Calculated properties

At the DFT (PBEsol) level, NiPt5Zn4 (P4/mmm) shows a magnetic moment of 0.10 μ_B/atom. According to r2SCAN meta-GGA, Eu2PtCuAl4 (Amm2) has a magnetic moment of 1.78 μ_B/atom. At the DFT (PBEsol) level, Au6 Pd1 V1 (C2/m, monoclinic) shows a magnetic moment of 0.30 μ_B/atom. Experimentally, Cu1 P2 U1 (I4/mmm) has a net moment of 0.245 μB/atom (by magnetic measurements, on a single crystal). According to AM05, Cu1 P2 U1 (I4/mmm, tetragonal) has a magnetic moment of 0.39 μ_B/atom. According to OFR2, Sn1 U1 (P4/mmm, tetragonal) (remark: doubtful: it relaxed to a cell whose proportions differ from the given one's by over 8%) has a magnetic moment of 1.60 μ_B/atom. At the M06-SX level, As1 Cr1 Se1 (Pca2₁, orthorhombic) (↑↑↓↓) shows a magnetic moment of 0.00 μ_B/atom. At the r2SCAN+SOC level, Sc4 Te3 Ti1 (Pm3̄m, cubic) (remark: doubtful) shows a magnetic moment of 0.53 μ_B/atom. At the DFT-LDA level, Ta2Co3NiSi4 (P-4m2) (on the lattice of Hf2Co3NiSi4) shows a magnetic moment of 0.06 μ_B/atom. At the LAK level, Ag1 Co2 Ti1 (P4/mmm, tetragonal) (remark: doubtful) shows a magnetic moment of 0.34 μ_B/atom. According to r2SCAN meta-GGA, Fe1 In1 Y1 (C2/m, monoclinic) (at 6 GPa) has a magnetic moment of 0.36 μ_B/atom. According to r2SCAN meta-GGA, C₁₂H₁₀CuN₁₂ (P1̄, triclinic) has a magnetic moment of 0.03 μ_B/atom. At the HSE06 hybrid DFT level, Ir1 Mn3 Rh1 Se8 (Cm, monoclinic) (at 2 GPa) (remark: not the ground state) shows a magnetic moment of 0.85 μ_B/atom. At the DFT (PBEsol) level, Co1 Cu1 Ru2 (P4/mmm, tetragonal) (remark: doubtful) shows a magnetic moment of 0.16 μ_B/atom. At the r2SCAN meta-GGA level, C1 Cr1 Fe2 Sn1 (P4/mmm, tetragonal) ((001)-plane biaxial strain: -2%) shows a magnetic moment of 1.24 μ_B/atom. According to MVS, Fe7 Ga3 (C2/m, monoclinic) has a magnetic moment of 1.79 μ_B/atom. At the DFT (PBEsol) level, Fe4Ge (I4/m) (spins parallel) shows a magnetic moment of 1.64 μ_B/atom. When unstrained Au1 Sb2 U1 (P4/nmm) is measured, the saturation moment per atom is 0.2 μB (1.9 K, spontaneous magnetization). According to DFT (PBEsol), Au1 Sb2 U1 (P4/nmm, tetragonal) ((001)-plane biaxial strain: +1%) has a magnetic moment of 0.00 μ_B/atom. According to DFT (PBEsol), Mn3 Nb1 Zn8 (P3m1, trigonal) (at 10 GPa) has a magnetic moment of 0.56 μ_B/atom. When unstrained Cl2 Fe1 H4 O2 (C2/m) is measured, the saturation moment per atom is 0.4722 μB (in a saturating field, 4 K, static-field magnetization). At the vdW-DF-cx level, Cl2 Fe1 H4 O2 (C2/m, monoclinic) (+3% uniaxial deformation along [001]) shows a magnetic moment of 0.44 μ_B/atom. According to HSE06 hybrid DFT, Pt2 S6 Se1 Te1 V2 (Cm, monoclinic) (lattice fixed to that of Nb₂Pt₂S₆TeSe) (remark: doubtful: the cells may be in different spin or electronic states, so their differences needn't come from the stated change) has a magnetic moment of 0.18 μ_B/atom. According to r2SCAN meta-GGA, ilmenite-type MnGeO3 (R-3) (-1.5% biaxial strain in the (0001) plane, other dimensions held) has a magnetic moment of 0.00 μ_B/atom. In experiments on unstrained MnSi0.5Ge0.5 (alloy, B20 cubic chiral, P213), the saturation moment per atom is 0.5 μB (high-field magnetization). According to HSE06 hybrid DFT, ordered MnSi₀.₅Ge₀.₅ (P2₁, monoclinic) ((001)-plane biaxial strain: -0.8%) has a magnetic moment of 1.18 μ_B/atom. According to BEEF-vdW, Co3 O6 Rb1 (C2/m, monoclinic) ((010)-plane biaxial strain: +1%) has a magnetic moment of 0.20 μ_B/atom. According to DFT-LDA, C1 Co2 Li1 Rh1 (P4/mmm, tetragonal) has a magnetic moment of 0.37 μ_B/atom.